Calculated properties

K2GeBr4 [C2/m] (on the lattice of K2SnBr4) was studied in GGA-PBEsol, where its calculated energy gap equals 2.2 eV.
Within LDA, Ba2Y2LiAg3 [I4mm, #107] (-1% uniaxial strain along [001]) is found to have a volume per atom of 26 A^3/atom.
Mg3ZnSe4 [Amm2, #38] was studied in LDA, where its ΔHf equals -1.0 eV per atom.
HfOsP [P-62m] was studied in HSEsol, where its D(E) averaged from about 0.2 eV below to about 0.2 eV above EF equals 0.449 states/eV per atom.
ZrNbVN3 [P6322, #182] was studied in r²SCAN, where its D(E) averaged from about 0.4 eV below to about 0.4 eV above EF equals 0.401 states/eV per atom, its spin polarization ratio near the Fermi energy equals -24.03 % and its largest atomic spin magnetic moment equals 1.285 Bohr magnetons.
Within PBEsol+SOC, RbIrTe2 [P63/mmc] (remark: doubtful: it includes the strain energy of another functional's geometry) is found to have a ΔHf of -0.5 eV per atom.
Within r²SCAN, Ba4GeP [P4/mmm, #123] is found to have a D(E) averaged from about 0.2 eV below to about 0.2 eV above EF of 0.629 states/eV per atom, an intraband plasma frequency ωp (isotropic average) of 1.990 eV, an in-plane Drude plasma frequency of 2.009 eV, a Drude plasma frequency for light polarized along c of 1.952 eV, a ⟨ρλ⟩ (orientational average) of 38.19 10⁻¹⁶ Ω m² and an in-plane ρλ product of 37.13 10⁻¹⁶ Ω m².
Zr3RuPd2Al3 [P-62m, #189] was studied in optB88-vdW, where its ΔHf equals -0.7 eV per atom.
SrAu2Al3 [P6/mmm, #191] was studied in r2SCAN+rVV10, where its D(E) averaged from about 0.2 eV below to about 0.2 eV above EF equals 0.318 states/eV per atom.
Within LAK, Y6Al2O [Fm-3m, #225] is found to have a ΔHf of -0.9 eV per atom.
V2Ni [Fmmm, #69] (+2% biaxial strain in the (010) plane) was studied in PET-OMat-S (machine-learned potential), where its strain energy Es equals 7.725 meV per atom and its mean biaxial stress (tension positive) equals 4.590 GPa.
Within PBEsol+DMFT, HfRuFe4 [F-43m] is found to have a largest paramagnetic-state d-shell local moment at long times of 1.430 Bohr magnetons, a largest instantaneous d-electron local moment of 2.216 Bohr magnetons and a ratio of the quasiparticle effective mass to the band mass of 3.141.
Heusler TiCu2Al was studied in r²SCAN, where its a equals 5.980 Å, its calculated density equals 6.271 g/cm³, its average nearest-neighbour interatomic distance equals 2.590 Å, its shortest Ti–neighbor distance in the first coordination shell equals 2.590 Å and its maximum distance from Ti to its first-shell neighbors equals 2.590 Å. In experiments on TiCu2Al (Fm-3m), a = 6.024 Å.
Within PET-OMat-S (machine-learned potential), VZn2Ga [P4/mmm, #123] is found to have a lowest zone-center optical phonon frequency (negative if imaginary) of 147.2 cm⁻¹.
PtTe2 [I4/mmm, #139] was studied in rev-vdW-DF2, where its volume per atom equals 27 A^3/atom. In experiments on PtTe2 (P-3m1), the volume is 24.43 Å³/atom (diffraction).
Within r2SCAN+D3(BJ), HfZrTiTe6 [P3m1] is found to have a ΔHf of -0.9 eV per atom.
Within r²SCAN, Ta2Si [I4/mcm, #140] (+3% biaxial strain in the (001) plane) is found to have a lattice strain Δd/d0 of the (001) planes of -2.064 %.
Sc2BiO2 [I4/mmm] was studied in TM, where its ΔHf equals -2.6 eV per atom.
AlB2-type NbB2 [P6/mmm] was studied in r²SCAN, where its calculated density equals 6.867 g/cm³, its average nearest-neighbour interatomic distance equals 2.009 Å, its a equals 3.103 Å, its c-axis lattice parameter equals 3.322 Å and its average distance between Nb and its 12 nearest neighbours equals 2.443 Å. As measured, NbB2 (P6/mmm) has a density of 6.97 g/cm³ (hexagonal) and a = 3.089, c = 3.303 Å (AlB2 type (C32), ideal composition, X-ray diffraction).
YZnAsS [R-3m, #166] was studied in DD-RSH-CAM, where its calculated min. direct gap equals 1.121 eV.
Within r²SCAN, ThCr2Si2-type SrCo2Si2 [I4/mmm] (+1% biaxial strain in the (001) plane, other dimensions held) is found to have a lowest zone-center optical phonon frequency (negative if imaginary) of 148.2 cm⁻¹.
Within GGA-PBEsol, TaRuNiAl [F-43m, #216] is found to have an incompressibility of 227 GPa.
Within GGA-PBEsol, ZnAu2Sn [Pm, #6] is found to have a volume per atom of 19 A^3/atom.
Within HSE, Ni6HfAl [P-6m2, #187] is found to have a ΔHf of -0.4 eV per atom.
Sc4In2N [I4/mmm] was studied in MACE-MPA-0 (machine-learned potential), where its ΔHf equals -0.8 eV per atom.
BiGaF6 [R-3, #148] (on the lattice of BiInF6) was studied in GGA-PBEsol, where its lowest zone-center optical phonon frequency (negative if imaginary) equals 38.38 cm⁻¹, its directionally averaged long-wavelength refractive index equals 1.564 and its Δn (ne − no) equals 0.026.
Within PET-MAD-S 1.6+D3(BJ) (machine-learned potential), Cs2YLuS4 [P-3m1, #164] is found to have an isotropic shear modulus μ (Hill approximation) of 29.86 GPa, an isotropic Young's modulus in the Voigt–Reuss–Hill (VRH) scheme of 74.08 GPa, a C11 of 87.96 GPa, a C12 of 28.05 GPa, a C13 of 25.64 GPa and a C33 of 93.77 GPa.
Within PET-OMat-S (machine-learned potential), SrYAu2Ga2 [P-3m1, #164] is found to have a volume per atom of 23 A^3/atom.
Within r²SCAN, Mg2SiO4 [P-3m1, #164] (+2.4% uniaxial strain along [1-100], other dimensions held) is found to have a strain energy Es of 3.236 meV per atom and a uniaxial normal stress (compression negative) of 3.976 GPa.
Within r²SCAN, KYIn2I2Cl4 [P1, #1] is found to have a volume per atom of 37 A^3/atom.
Within PET-OMAD-S (machine-learned potential), PdGe [P213, #198] (at 15 GPa) is found to have a volume per atom of 14 A^3/atom. When PdGe (Pnma) at ambient pressure is measured, the volume is 15.75 Å³/atom (diffraction).
Within HSE, RbLiWO4 [I-4, #82] (-2.4% uniaxial strain along [001]) is found to have a calculated min. direct gap of 6.445 eV.